{"formula": "3R-WS2", "sg": "R3m", "case": "-1.6% uniaxial strain along [1-100]", "xc": "GFN1-xTB (tight binding)", "remark": "doubtful: it relaxed to a cell whose proportions differ from the given one's by over 8%", "V/N [Å^3/atom]": 16.8, "lab value": "unstrained WS2 (R3m): volume = 17.74 Å³/atom (diffraction)"}